With r2SCAN, we obtain for La3LuS6 (P2_1/c, #14) (nonmagnetic calculation) a theoretical direct band gap of 2.78 eV.
With HSE06, we obtain for Ba2CuMoO6 (I4/mmm, #139) an enthalpy of formation of -2.20 eV per atom.
With HSE06, we obtain for Ca2Ge3O8 (R-3m, #166) a theoretical band gap of 4.58 eV.
Calculations on Pd2InSn (Fm-3m, #225) with a learned potential, on a structure that the potential relaxed and DFT didn't yield a MLIP-relaxed volume (no DFT relaxation) of 17.30 Å3/atom, a MLIP formation energy (MLIP-relaxed structure, no DFT relaxation) of -0.549 eV per atom and a ML-potential decomposition energy (negative if stable, structure relaxed by the potential and not by DFT) of 68 meV/atom.
With r2SCAN, we obtain for InHTe (P2_13, #198) a density ρ of 4.86 g/cm3, a formation energy ΔEcp relative to the most competing phases of 161 meV/atom and a cohesive energy (E_coh) of 2.49 eV per atom.
With r2SCAN, we obtain for MgIrB (P6_222, #180) an enthalpy of formation of -0.50 eV per atom.
Calculations on Y3Pd2Si (Pnma) with r2SCAN yield an enthalpy of formation of -0.88 eV per atom.
Calculations on RbTaO3 (C2/m) with r2SCAN yield a density ρ of 6.13 g/cm3, a formation energy ΔEcp relative to the most competing phases of 79 meV/atom and a cohesive energy (E_coh) of 6.22 eV per atom.
Calculations on Rb2O (P21/c) with r2SCAN yield a clamped-ion permittivity ε∞ computed with the r2SCAN functional of 3.30.
Calculations on Sb2O3 (Cmme, #67) with PBE yield a theoretical band gap of 3.38 eV. Experiment gives Sb2O3 (phase not stated) a band gap of 4.2 eV.
Calculations on NiTiN2 (I41/amd) (transition: Néel) with r2SCAN fit to orders, Monte Carlo yield a T_N (fit to magnetic configurations) of 434 K.
Calculations on ThSnS3 (Pnma) with r2SCAN+rVV10 yield a density ρ of 5.17 g/cm3, a formation energy ΔEcp relative to the most competing phases of 131 meV/atom and a cohesive energy (E_coh) of 5.30 eV per atom.
With r2SCAN, we obtain for Na2CdSnS4 (I-4, #82) an enthalpy of formation of -0.95 eV per atom.
Calculations on BPO4 (Cc, #9) with HSE06 yield an enthalpy of formation of -2.41 eV per atom.
Calculations on TaMoC (P2_1/c, #14) with r2SCAN yield a G of 150 GPa and a modulus of elasticity in tension of 386 GPa.
With G₀W₀@r2SCAN, we obtain for SrCrO2 (P4/mmm) (start: r²SCAN) a G₀W₀(r²SCAN) bandgap of 1.08 eV, a minimum spin-conserving direct band gap (r2SCAN+G0W0) of 1.53 eV, a CBM spin splitting (G0W0, r²SCAN starting point) of 0.00 eV and an exchange splitting of the valence band maximum from G₀W₀ on top of r²SCAN of 0.00 eV.
Calculations on LiSiON (Iba2, #45) with HSE06 yield a theoretical direct band gap of 6.33 eV.
Calculations on TiVO4 (Cmmm, #65) with r2SCAN+rVV10 yield a density ρ of 4.49 g/cm3, a formation energy ΔEcp relative to the most competing phases of 35 meV/atom and a cohesive energy (E_coh) of 6.54 eV per atom.
With HSE06, we obtain for RbLi4Cl5 (I-4, #82) a theoretical direct band gap of 6.71 eV, a density ρ of 2.00 g/cm3 and a formation energy ΔEcp relative to the most competing phases of 42 meV/atom.
With r2SCAN, we obtain for ThRu2P2 (I4/mmm) an enthalpy of formation of -1.08 eV per atom.
Calculations on Fr4SnTe2Se (Cm, #8) with r2SCAN+rVV10 yield a density ρ of 5.49 g/cm3 and a formation energy ΔEcp relative to the most competing phases of 51 meV/atom.
With HSE06, we obtain for K3Se2 (P-6, #174) a theoretical band gap of 1.72 eV.
Calculations on alpha-MoCl3 (transition: Néel) with r2SCAN disordered spins, mean field yield a T_N^MFA (disordered-spin method) of 633 K.
Calculations on Rb2CuCl4 (P2_1/c, #14) with r2SCAN+rVV10 yield an enthalpy of formation of -1.64 eV per atom.
With HSE06, we obtain for KBaLu(BO3)2 (R3m, #160) a theoretical direct band gap of 5.93 eV.
Calculations on Ta5NiSi2 (I4/mcm, #140) with r2SCAN yield an enthalpy of formation of -0.45 eV per atom.
Calculations on HgWO4 (C2/c, #15) with DD-r2SCANH with spin-orbit coupling yield a theoretical band gap of 4.43 eV.
With HSE06, we obtain for Rb2ThF6 (P-62m, #189) a cell volume per atom of 17.7 Å3/atom. In experiments on it, the volume is 17.29 Å³/atom (diffraction).
With r2SCAN, we obtain for NaEuSnBi (Amm2) a maximum on-site magnetic moment of 6.92 Bohr magnetons, a magnetization of 0.00 T, a spin polarization ratio at the Fermi energy (absolute value) of 0.0 % and an energy of the lowest non-ferromagnetic order relative to the ferromagnetic state of -6 meV per magnetic atom.
Calculations on Ba2FeSbO6 (P4/mmm) with HSE06 yield a cell volume per atom of 13.3 Å3/atom.
With PBE, we obtain for MnO2 (Pmmn, #59) a theoretical direct band gap of 0.70 eV. Experimentally, MnO2 (β, P42/mnm) has a band gap of 0.26 eV.
Calculations on ZrTi2Sn (P4_2/mmc, #131) (nonmagnetic calculation) with r2SCAN yield a G of 38 GPa and a modulus of elasticity in tension of 104 GPa.